First-principles data

compound & space group & method & result & observed \\
\hline
(102) Zn$_2$GaPN$_4$ surface & I$\bar{4}$ & r2SCAN+rVV10 & semilocal electron affinity 3.42 eV; semilocal ionisation energy 6.30 eV & - \\
Ti$_{17}$Ir$_{18}$Sn & P4/mmm & GGA-PBEsol & density 13.78 g/cm³; energy above competing phases 15 meV/atom; states at Fermi level 0.76 per eV per atom & - \\
PdTi$_{15}$Sn$_4$O$_{40}$ & P$\bar{1}$ & r2SCANh & net magnetic moment 0.00 μB/atom & - \\
(010) Cu(NO$_3$)$_2$ surface & Cmc2$_1$ & r2SCAN+U & surface energy 0.08 J/m2 & - \\
Y7ScO12 & C2/c & r2SCAN+rVV10 & elongation of the equilibrium shape 1.01; flatness of the equilibrium shape 1.01; share of the equilibrium shape on its main form of face 50 %; mean surface energy of the equilibrium shape 1.22 J/m²; formation energy of a 5 nm particle -3.753 eV per atom; sphericity of the equilibrium shape 0.85 & - \\
Y2HgSe4 & Fd-3m & r2SCAN+rVV10 & shear modulus 17 GPa; Young's modulus 47 GPa & - \\
KPt$_4$Zn$_2$ & P4/mmm & r²SCAN & volume 19.6 Å³/atom & - \\
Ge$_{34}$Sb$_5$ & P$\bar{1}$ & r2SCAN+rVV10 & volume 24.1 Å³/atom & - \\
MgSc$_4$Al$_6$O$_{16}$ & Cm & HSE & calculated least direct gap 6.16 eV & - \\
Y$_4$As$_2$Se$_3$ & P$\bar{3}$m1 & r2SCAN+D4 & calculated band gap 0.88 eV & - \\
NiTe$_2$O$_5$ & C2/c & r2SCAN+U & volume 16.2 Å³/atom & NiTe2O5 (Pnma): volume 14.20 Å³/atom (diffraction) \\
Li$_3$BN$_2$ & P2$_1$/c & r²SCAN & electronic permittivity by r2SCAN 3.54 & - \\
TlAgMgCdSe$_4$ & P$\bar{4}$2c & r²SCAN & shear modulus 14 GPa; Young's modulus 39 GPa & - \\
SrIr$_2$BeB & C2/c & r²SCAN & bulk modulus 137 GPa & - \\
CaMn(BO3)2 & R-3 & HSE & calculated band gap 3.90 eV & - \\
scheelite ErVO$_4$ & - & r²SCAN & formation energy -3.30 eV/atom & - \\